DFT results

Compound	Symmetry	Case	Functional	Remark	Result	experimental value
211 MAX phase vanadium aluminum carbide	-	(0001) biaxial strain, ε = -1%	DFT (r2SCAN)	-	cell length a 2.858 Å; lattice parameter c 13.20 Å; theoretical density 5.011 g/cc; average nearest-neighbor distance 2.184 Å; distance from aluminum to the closest atom in its first coordination shell 2.718 Å; longest Al bond length in the first coordination shell 2.858 Å	unstrained V2AlC (MAX phase, P63/mmc): density 4.87 g/cm³ (single crystal, theoretical density from lattice constants); unstrained V2AlC (P63/mmc): a = 2.918 Å (powder, X-ray diffraction)
Mo2S3Se	-	two-dimensional (2D) nanosheet, uniaxially strained by -0.75% along a shortest lattice vector	HSE06@PBE	-	calculated E_g 2.18 eV	-
VTiCN	P4/mmm	-	DFT (PBE)	-	electronic density of states near the Fermi level (within about 0.2 eV) 0.533 states/eV per atom; average v_F 4.914 10⁵ m/s	-
ZrSi	Cmmm	-	DFT (r2SCAN)	-	cell volume per atom 18.3 Å³ per atom	ZrSi (Cmcm): volume 17.49 Å³/atom (diffraction)
BScN2	P-4m2	-	SCAN	-	ΔE_f -0.87 eV atom⁻¹	-
K2TaNbO6	P4/mmm	+4.5% uniaxial strain along [100]	DFT (PBEsol)	-	softest optical mode frequency at q = 0 (negative if unstable) -344.0 cm-1	-
w-boron nitride	P63mc	uniaxial [11-20] strain of +3%, laterally clamped	HSE06@PBE	-	calculated E_g 6.60 eV	unstrained BN (hexagonal, P63/mmc): band gap 5.8 eV (298 K)
Pt3Zn3Sn2	P-6m2	(0001) biaxial strain, ε = +3%	DFT (PBE)	-	calculated E_g 0.00 eV	-
cubic BaTiO3	Pm-3m	+3% uniaxial strain along [111]	rigid-ion Morse (force field)	-	E(ε) − E(0) 10.72 meV/atom; stress along the uniaxial loading direction (positive for tension) 8.844 GPa	-
NbPt2Si3	Pmc21	-	PET-OMAD-S (machine-learned potential)	without LO-TO splitting	ω_max(Γ) 419 cm-1	-
SnGeSi2O8	Pm	-	SevenNet-0 (machine-learned potential)	without LO-TO splitting	ω_max(Γ) 861 cm-1	-
Ir2PtRuSi4	Pm	-	SevenNet-l3i5 (machine-learned potential)	without LO-TO splitting	ω_max(Γ) 421 cm-1	-
HgCuSTe	R3m	-	PET-OMat-S (machine-learned potential)	-	bulk modulus B 50 GPa	-
InGaSe3	R32	-	DFT (LDA)	-	electronic density of states near the Fermi level (within about 0.2 eV) 0.128 states/eV per atom; Hill shear modulus 19.57 GPa; polycrystalline Young's modulus (Hill) 53.90 GPa; elastic stiffness constant C11 113.0 GPa; elastic stiffness constant C12 68.82 GPa; elastic stiffness constant C13 47.27 GPa	-
sphalerite (zinc(II) sulfide)	-	uniaxial [111] strain of +1.5%, laterally clamped	PBE+D3(BJ)	-	calculated minimum direct band gap 2.074 eV	unstrained ZnS (zincblende, F-43m): band gap 3.68 eV (300 K)
BaMn2Sb2	I4/mmm	cell parameters taken from BaMn2As2	DFT (PBEsol)	-	average nearest-neighbor distance 2.689 Å; avg. NN distance at the Sb site (4 neighbors) 2.534 Å	-
ZrTaNb2N4	Pmm2	(001) biaxial strain, ε = -1.2%	SevenNet-l3i5 (machine-learned potential)	-	cell volume per atom 11.0 Å³ per atom	-
MgZn2O3	P2/m	-	DFT (PBE)	-	cell volume per atom 10.0 Å³ per atom	-
Ga2InAlAs4	P3m1	-	MS2	doubtful: it includes the strain energy of another functional's geometry	ΔE_f -0.35 eV atom⁻¹	-
Fe5Co4Ni	R-3m	(0001) biaxial strain, ε = +1.5%	DFT (PBEsol)	-	calculated E_g 0.00 eV	-
Ga4SbAs3	P-43m	-	DFT (PBE)	-	bulk modulus B 57 GPa	-
trigonal antimony triiodide	-	(0001) biaxial strain, ε = -0.5%	DFT (r2SCAN)	-	calculated E_g 2.23 eV	unstrained SbI3 (R-3): band gap 2.3 eV
LaPd2P2	I4/mmm	(001) biaxial strain, ε = +2.4%	DFT (r2SCAN)	-	cell volume per atom 18.0 Å³ per atom	-
WRuAs2Cl2	P-6m2	-	PBE+D3(BJ)	-	cell volume per atom 17.9 Å³ per atom	-